Calculated properties

At the MS2 level, GeSi₅C₅Sn in R3 (biaxial ε_∥ = -1%, (0001) plane) shows a cell volume per atom of 12.3 Å³ per atom.

At the r2SCAN level, Al3As2Sb in Cm shows a formation energy per atom of -0.47 eV/atom.

At the PBE level, GeSiO₄ in P2₁ (biaxial ε_∥ = -0.75%, (001) plane) shows a calculated direct band gap of 4.022 eV.

At the PET-OMAD-S+D3(BJ) (machine-learned potential) level, HfCl₄ in P2/c (uniaxial strain ε = -1% along [001]) shows a strain energy E_s of 0.293 meV/atom and a uniaxial stress (tension positive) of -0.379 GPa.

According to PBE, open-framework Si (Si24) (uniaxial strain ∥ [010]: -3.6%, transverse dimensions constant) has a mean distance to the closest neighbouring atom of 2.307 Å, a min. Si–1NN distance of 2.291 Å and a longest Si–X distance (X = first-shell neighbor) of 2.385 Å.

According to LDA, MnFeGe in P63/mmc has a cell volume per atom of 11.4 Å³ per atom.

At the mBJ level, Cr₂MgO₄ in I4₁/amd shows a calculated VBM–CBM gap of 3.48 eV. As measured, Cr2MgO4 (Fd-3m) has a band gap of 3.1 eV (nanostructure).

At the r2SCAN level, Pb₂CdTe₃ in P-3m1 shows a harmonic average of the effective mass of holes over crystal directions of 0.440 mₑ.

At the SevenNet-l3i5 (machine-learned potential) level, δ-WN in P-6m2 (+0.8% biaxial strain in the (0001) plane) shows a cell volume per atom of 10.5 Å³ per atom. Measurements on unstrained WN (P-6m2) find a volume of 10.23 Å³/atom (diffraction).

According to HSE06, a two-dimensional (2D) nanosheet of WSeTe has a calculated VBM–CBM gap of 1.98 eV.

According to PBE, rock-salt GaN in Fm-3m (+1.6% uniaxial strain along [111], other dimensions held) (remark: doubtful: the gap is so narrow that the bands may be inverted) has an electron effective mass m* of 0.21 mₑ. When unstrained GaN (phase not stated) is measured, the electron mass is 0.2 m_e (weighted average over directions).

At the SevenNet-0 (machine-learned potential) level, AlGaIn₂O₆ in R3 (shear strain of +0.75% between the [1-100] and [0001] directions) shows a strain energy E_s of 0.112 meV/atom and a shear stress of 0.430 GPa.